HSE run on CuHgSiPS2 [C2/m] finished: calculated minimum direct energy gap = 0.92 eV, calculated SOC-corrected band gap = 0.72 eV, density = 3.98 g/cm³, E_hull (compound itself excluded from the hull) = 138 meV atom⁻¹
HSE run on orthorhombic PaSbO₄ [Pna2₁] finished: calculated energy gap = 4.39 eV
r²SCAN run on tetragonal MgCdBe₂Te₄ [I4̄] finished: calculated energy gap = 2.51 eV
HSE run on MgAl2ON2HF [P-3m1] finished: calculated energy gap = 0.47 eV
r²SCAN run on monoclinic Zr₆Cu₃P₈ [Pm] finished: density = 5.49 g/cm³, E_hull (compound itself excluded from the hull) = 39 meV atom⁻¹, cohesion energy = 5.42 eV/atom, DOS at the Fermi level = 0.30 per eV per atom
r²SCAN run on tetragonal LaNi₂B₂C [I4/mmm], (112) slab, spin-unpolarized finished: work function Φ = 3.43 eV
r2SCAN+rVV10 run on hexagonal Zr₂S [P6₃/mmc], (101̄3) slab finished: surface energy γ = 1.93 J/m²
r2SCAN+rVV10 run on La5Ni3Ga2Si3IF [R3m] finished: density = 6.10 g/cm³, E_hull (compound itself excluded from the hull) = 57 meV atom⁻¹, cohesion energy = 5.08 eV/atom, DOS at the Fermi level = 0.60 per eV per atom
r2SCAN+rVV10 run on triclinic KV₃Te₃ [P1̄], (010) slab finished: surface energy γ = 0.27 J/m²
r2SCAN+U run on monoclinic KNi₂Al₂SbSi₂O₁₂ [C2] finished: calculated minimum direct energy gap = 3.64 eV
r²SCAN run on orthorhombic ZnBrCl [I2₁2₁2₁] finished: ΔH_f = -1.21 eV/atom
r2SCAN+rVV10 run on rhombohedral Th₂SiC [R3̄m], (101̄1) slab finished: surface energy γ = 1.30 J/m²
r²SCAN run on tetragonal LaI₂Cl [I4/m] finished: density = 4.56 g/cm³, E_hull (compound itself excluded from the hull) = 10 meV atom⁻¹, cohesion energy = 4.04 eV/atom
DD-r2SCANH with spin-orbit coupling run on monoclinic Sr₂Ca₃Si₂N₆ [C2/c] finished: difference between the lowest direct and fundamental band gaps (E_dir − E_g) in DD-r2SCANH = 0.26 eV
r²SCAN run on rhombohedral TaRh₆In₅ [R3m] finished: ΔH_f = -0.38 eV/atom
r²SCAN run on AlSiTe [R-3m] finished: density = 3.61 g/cm³, E_hull (compound itself excluded from the hull) = 1 meV atom⁻¹, cohesion energy = 3.82 eV/atom
HSE06+D3 run on CrAlSb2 [Imm2] (remark: the magnetic order is undecided) finished: magnetic moment = 0.00 Bohr magnetons per atom
HSE run on CuAu-ordered CuAlS₂ finished: calculated minimum direct energy gap = 2.76 eV [lab value: CuAlS2 (chalcopyrite, I-42d): band gap = 3.46 eV]
r²SCAN run on tetragonal TiVC [I4̄2d] finished: ΔH_f = -0.63 eV/atom
r2SCAN+rVV10 run on monoclinic NbVO₅ [P2₁/m], (001) slab finished: ionization energy = 8.98 eV
r²SCAN run on Mn5As4 [Cmc21] finished: density = 6.12 g/cm³, E_hull (compound itself excluded from the hull) = 22 meV atom⁻¹, cohesion energy = 3.48 eV/atom, DOS at the Fermi level = 0.35 per eV per atom
r²SCAN run on ScZr2Ni2 [C2/m], (20-3) surface, no spin finished: surface energy γ = 1.70 J/m²
HSE run on monoclinic Ti₁₃W₂O₃₂ [C2] finished: calculated energy gap = 3.42 eV
r²SCAN run on trigonal Ni₆Pb₃As₅ [P3̄m1], (0001) slab, spin-unpolarized finished: surface energy γ = 0.19 J/m²
r²SCAN run on orthorhombic DyRuBeB [P2₁2₁2₁] finished: incompressibility = 159 GPa
r2SCAN+rVV10 run on monoclinic Li₂BaBi₄O₁₂ [C2/m] finished: ΔH_f = -1.45 eV/atom
r2SCAN+U run on orthorhombic ZnV₃O₈ [Ima2] finished: ΔH_f = -2.27 eV/atom
r²SCAN run on Dy5Tc(BO3)6 [P-1] finished: mean atomic volume = 11.4 Å3/atom
r²SCAN run on Ti2NbMo2ReRu [Pnma] finished: calculated energy gap = 0.00 eV
an estimate of Ce³⁺'s light (PBEsol ΔSCF and a learned potential's force constants) run on tetragonal BaMg₂GaAlN₄ [I4̄] finished: estimated ΔE_Stokes(Ce³⁺) = 0.15 eV, estimated spectral width of each of the two luminescence bands of trivalent cerium at 300 K = 155 meV
r²SCAN run on monoclinic Cs₂BeAlTiO₄(AsO₄) [P2₁] finished: modulus of elasticity in shear = 24 GPa, E-modulus = 60 GPa
RPBE run on Ni2Sn5 [I4/mmm], (001) surface finished: adsorption energy of OH calculated with the RPBE functional = 0.43 eV